Bi₃TeSe₃ (010) (space group P2₁/m), 6.1 Å film by PBEsol -> E_surf 0.4 J m-2
FeBi2HfO6 (space group P21/c) by TM -> calculated band gap Eg 0.7 eV
chalcopyrite GaCuTe₂ (space group I4̄2d), germanium replacing tellurium, 1 in 16 by HSE06 -> calculated max. energy gap near EF 0.788 eV, calculated highest occupied to lowest unoccupied eigenvalue gap 0.000 eV [experimental value: undoped GaCuTe2 (chalcopyrite, I-42d): band gap = 1.23 eV]
wolframite-type MoZnO₄, titanium replacing zinc, 1 in 4 by HSE06 -> calculated max. energy gap near EF 2.126 eV, calculated highest occupied to lowest unoccupied eigenvalue gap 1.469 eV, total magnetic moment per cell 2 μB, largest atomic spin magnetic moment 0.556 μB [experimental value: undoped MoZnO4 (wolframite, P2/c): band gap = 3.22 eV]
Y2Co17 (space group R-3m) by r²SCAN -> a-axis lattice constant 8.265 Å, c lattice constant 12.10 Å [experimental value: a = 8.34, c = 12.19 Å (Th2Zn17 type)]
CaRhSi (space group P4/nmm), Ni substituting for Si, 1 in 8 by HSE06 -> substitution energy E_sub 1.9 eV
InBiS₃ (001) (space group Pnma), 19.5 Å film by WC -> calculated band gap Eg 1.6 eV [experimental value: InBiS3 (Pnma): band gap = 1.3 eV (film, 500 nm, optical absorption)]
PtK₂Sb₂ (space group Cmcm) by r²SCAN (remark: doubtful) -> harmonic average of the effective mass of holes over crystal directions 1.409 m₀